According to r²SCAN+rVV10, TiAg$_{3}$CsS$_{4}$ [P$\bar{4}$3m, cubic] (remark: without LO-TO splitting) has a top optical phonon of 432 cm⁻¹. At the DFT (r2SCAN) level, AlCs$_{2}$H$_{5}$ [P4/mmm, tetragonal] shows a volume of 19.9 Å³ per atom. According to r²SCAN+rVV10, SnCd$_{2}$Se$_{4}$ [P$\bar{4}$2m, tetragonal] has a hole mass in the heaviest direction of 1.01 mₑ, a holes' distance to the next band at their edge of 0.00 eV, an electrons' least distance to the next band, among the states near their edge of 1.61 eV, a holes' least distance to the next band, among the states near their edge of 0.00 eV, a distance from the electrons' edge to the other spin's of 0.00 eV and a distance from the holes' edge to the other spin's of 0.00 eV. At the r²SCAN+rVV10 level, orthorhombic distrontium silicide (remark: without LO-TO splitting) shows a top optical phonon of 239 cm⁻¹. According to r²SCAN+rVV10, calcium niobium oxynitride [P4bm, tetragonal] has a volume of 12.3 Å³ per atom. At the a learned potential, which relaxed it where DFT didn't level, Ag$_{2}$CaAs$_{2}$ [I4/mmm, tetragonal] shows a volume, as a learned potential alone relaxes it of 20.74 Å³ per atom, a formation energy, as a learned potential alone relaxes it of -0.392 eV per atom and an energy above rivals, as a learned potential alone relaxes it of 123 meV per atom. According to DFT (r2SCAN), YZnSb [P63/mmc] has a width of the hyperbolic range of photon energy of 0.00 eV, a chroma C* of 11, a lightness L* of 79, a redness a* of 4, a yellowness b* of 10 and a least plasma energy over polarisations of 2.37 eV. At the DFT-PBEsol level, ZnIr$_{2}$Ta [I4/mmm, tetragonal] shows a resistivity at 300 K of a square wire 8 nm wide of 6.4 μΩ cm. At the hybrid DFT (HSE06) level, Ti$_{3}$PdS$_{6}$ [P31m, trigonal] shows a computed band gap of 0.45 eV. According to DFT (r2SCAN), CaPdCd2 [Cmcm] has an energy of formation of -0.53 eV per atom. According to hybrid DFT (HSE06), Si2ICl [P3m1] has a computed band gap of 1.49 eV. At the r²SCAN+D4 level, Ho(IO3)3 [R-3] shows a static permittivity of 10.9. At the r²SCAN+rVV10 level, Al$_{2}$GaInSb$_{4}$ [R3m, rhombohedral] shows a volume of 30.3 Å³ per atom. According to r²SCAN+rVV10, RbClF$_{4}$ [I4/mcm, tetragonal] has a bulk modulus of 24 GPa, a shear modulus of 4 GPa and a Young's modulus of 12 GPa. According to DFT-PBEsol, SnBa$_{4}$S$_{4}$F$_{4}$ [I$\bar{4}$2m, tetragonal] has a net moment of 0.00 μB per atom. At the DFT (r2SCAN) level, Pb$_{2}$ZnMgY$_{2}$ [Immm, orthorhombic] (non-spin-polarized) shows a density of 7.47 g/cm³ and a states at Fermi level of 0.286 per eV per atom. According to DFT (r2SCAN), Ir$_{2}$ThBaN$_{2}$ [P$\bar{4}$m2, tetragonal] has a volume of 19.3 Å³ per atom. At the r²SCAN+rVV10 level, La3S4 [I-43d] shows a volume of 23.7 Å³ per atom. Measurements on La3S4 (I-43d) find a volume of 23.76 Å³/atom (diffraction). According to hybrid DFT (HSE06), Ta$_{2}$CuNaN$_{4}$ [P$\bar{3}$m1, trigonal] has a computed least direct gap of 2.13 eV and a computed band gap with spin-orbit coupling of 1.79 eV. According to r²SCAN+rVV10, KPCl$_{6}$ [R$\bar{3}$, rhombohedral] has a computed band gap of 2.17 eV. According to DFT (r2SCAN), Ta$_{2}$Hg$_{2}$O$_{7}$ [C2/c, monoclinic] has a density of 10.12 g/cm³, an energy above competing phases of 27 meV/atom and a cohesive energy of 5.46 eV/atom. At the r²SCAN, from the optical spectrum level, ZrYN$_{2}$ [R$\bar{3}$m, rhombohedral] shows a plasma energy of the free electrons of 6.16 eV. At the DFT-PBEsol level, AgPdHf$_{4}$ [P4/mmm, tetragonal] shows a coherence length without defects of 1887 nm, a product of λ and the phonons' mean square energy of 55 meV², a London penetration depth without defects of 63 nm and a logarithmic mean energy of the phonons that couple of 9.5 meV. According to r²SCAN+rVV10, Sn$_{2}$SrCl$_{6}$ [P$\bar{6}$2m, hexagonal] has a net moment of 0.00 μB per atom.